Simulation summary

Task: estimate the GW (G₀W₀@PBE) result for AlB₂PAs₂ (#44) (+1% strain applied along the [010] axis).
Answer: calculated electronic band gap 1.24 eV

Task: estimate the r²SCAN result for SrCuTeF (#129) (+2.4% [100] uniaxial strain, lateral dimensions fixed).
Answer: frequency of the lowest Γ-point optical mode (negative values denote imaginary frequencies) -28.91 1/cm, orientationally averaged electronic relative permittivity ε_r,∞ 6.029 and n_avg (long-wavelength limit, mean over directions) 2.455

Q: What does PET-OMAD-S (machine-learned potential) give for CdHg2S2Se (Cmc21)?
A: The G_VRH is 14.30 GPa, the Young's modulus (Voigt–Reuss–Hill average) is 39.52 GPa, the ν_VRH is 0.382, the polycrystalline longitudinal sound velocity is 3.287 km/s, the transverse sound velocity v_t of the polycrystalline aggregate is 1.436 km/s and the Θ_D (elastic) is 162.5 K.

Task: estimate the PET-OMat-S (machine-learned potential) result for the niobium molybdenum germanide NbMoGe₂ (#156) (remark: without LO-TO splitting).
Answer: highest Γ-point phonon frequency 313 1/cm

Q: What does PBEsol give for InCl (Cmcm)?
A: The cell volume per atom is 27.6 Å³/atom.
In the lab, InCl (P213) shows a volume of 29.56 Å³/atom (diffraction).

Task: estimate the PBEsol result for HfRuIrAl intermetallic (#216).
Answer: G_VRH 122.3 GPa, Young's modulus (Voigt–Reuss–Hill average) 311.7 GPa, elastic stiffness constant C11 397.3 GPa, elastic stiffness constant C12 146.7 GPa, elastic stiffness constant C44 120.3 GPa and ν_VRH 0.274

Q: What does HISS give for Ge3C (R-3m) (+2.4% biaxial strain in the (0001) plane)?
A: The cell volume per atom is 17.5 Å³/atom.

Q: What does LDA give for Sn₂CGe (#186)?
A: The N(E) within ~0.2 eV of E_F is 0.158 states/eV per atom.

Task: estimate the rMS-RPBEl result for Ta2Ru (I4/mmm).
Answer: ΔH_f -0.30 eV/atom

Task: estimate the HSE03 result for the potassium zinc oxide K₆Zn₃O (#12) (in the K₆Hg₃O lattice).
Answer: calculated electronic band gap 0.00 eV

Q: What does mBEEF give for PbH₂CdO₂Cl₂ (#156)?
A: The conduction-band effective mass is 0.40 m_e.

Q: What does r2SCAN+D3(BJ)-ATM give for the lithium silver titanium selenide LiAg₃TiSe₄ (#215)?
A: The orientationally averaged electronic relative permittivity ε_r,∞ is 6.119, the n_avg (long-wavelength limit, mean over directions) is 2.474 and the linear birefringence (e-ray index minus o-ray index) is 0.000.

Q: What does HSE06+BSE give for AlAsO4 (I-4) (+1% biaxial strain in the (001) plane)?
A: The lowest direct exciton binding energy is 1.904 eV, the optical gap (lowest bright exciton) is 5.473 eV and the n(589 nm) with excitonic effects is 1.586.
As measured, unstrained AlAsO4 (trigonal, P3121) has a refractive index of 1.596 (at 589.6 nm).

Q: What does r2SCAN+SOC give for BeZnTeS (#6)?
A: The ΔH_f is -0.71 eV/atom.

Q: What does HSE06 give for KAgZn₃S₃O (#8)?
A: The average distance d_avg from O to the 2 nearest atoms is 1.964 angstrom and the average distance d_avg from S to the 2 nearest atoms is 2.327 angstrom.

Q: What does r²SCAN give for Hf₃RuCN₃ (#221)?
A: The cell volume per atom is 11.5 Å³/atom.